Lattice constant a, by material and method

Zr5Al3 (I4/mcm). Calculations give 11.06 Å with DFT-r2SCAN. Measurements give 11.049 Å (W5Si3 type).

Heusler MnPd2Sb. Calculations give 6.472 Å with DFT-PBE and 6.366 Å with DFT-PBEsol. In the lab it is 6.38 Å (Cu2MnAl type), 6.42 Å (L2_1 Heusler) and 6.419 Å (L21, 298 K).

MgAgAs (F-43m). Calculations give 6.197 Å with DFT-PBEsol. Measurements give 6.24 Å (C1 type (fluorite-like)), 6.253 Å (cubic), 6.25 Å (AgAsMg type) and 6.2 Å (MgAgAs type (half-Heusler)).

YCo3Ga2 (P6/mmm). Calculations give 8.846 Å with DFT-PBEsol, 8.978 Å with DFT-PBE and 8.773 Å with DFT-r2SCAN. Experiment gives 8.819 Å (diffraction).

LiZnSb (P63mc). Calculations give 4.328 Å with DFT (LDA). Measurements give 4.431 Å (GaGeLi type, diffractometer) and 4.428 Å (powder XRD).

AmCl3 (P63/m). Calculations give 7.331 Å with DFT-PBEsol. Experiment gives 7.382 Å (hexagonal), 7.39 Å (powder, Debye-Scherrer X-ray diffraction) and 7.38 Å (hexagonal).

γ'-MoC. Calculations give 3 Å with PBE0, 3.004 Å with DFT-HSE06 and 2.963 Å with DFT (LDA). Measurements give 2.932 Å (γ', TiP type, probably stabilised by oxygen or other impurities) and 2.93 Å (γ' (Bi)).

KNiP3O9 (R3). Calculations give 10.23 Å with PBE+U and 10.2 Å with DFT-PBE. In the lab it is 10.09 Å.

Cs2KTiF6 (Fm-3m). Calculations give 9.05 Å with DFT-PBEsol and 9.094 Å with DFT-r2SCAN. Experiment gives 9.115 Å (diffraction) and 9.12 Å (cubic elpasolite).

YbMg2Sb2 (P-3m1). Calculations give 4.624 Å with DFT-PBEsol and 4.647 Å with DFT-r2SCAN. In the lab it is 4.65 Å (diffraction).

rinneite (K3NaFeCl6). Calculations give 12.02 Å with DFT-r2SCAN. In the lab it is 12.024 Å (rinneite), 11.922 Å (84 K, diffraction) and 11.98 Å (rinneite).

UPtAl (P-62m). Calculations give 6.865 Å with DFT-PBEsol. Experiment gives 7.012 Å and 7.017 Å (295 K).

A15 V3Si. Calculations give 4.651 Å with DFT-PBEsol, 4.659 Å with DFT-HSE06 and 4.606 Å with DFT (LDA). In the lab it is 4.712 Å, 4.719 Å (cubic, single crystal, 80 K, undeformed, 24.6 at% Si, Kossel X-ray diffraction), 4.719 Å (cubic, single crystal, 80 K, plastically deformed under 10%, 24.9 at% Si, Kossel X-ray diffraction) and 4.71 Å (A15, Cr3Si type).

δ-GaSe (P63mc). Calculations give 3.76 Å with HSE06+D3, 3.791 Å with rev-vdW-DF2 and 3.773 Å with PBE+D3(BJ). Measurements give 3.755 Å (δ, single crystal, X-ray diffraction) and 3.755 Å (hexagonal, c = 32.0 A polytype).

cubic perovskite TlNiF3. Calculations give 4.14 Å with DFT-PBE and 4.117 Å with DFT-HSE06. Experiment gives 4.11 Å (cubic perovskite, metastable high-pressure phase).

GdRhIn5 (P4/mmm). Calculations give 4.6 Å with DFT-PBEsol. Experiment gives 4.592 Å (tetragonal, single crystal, 20 K, synchrotron x-ray diffraction).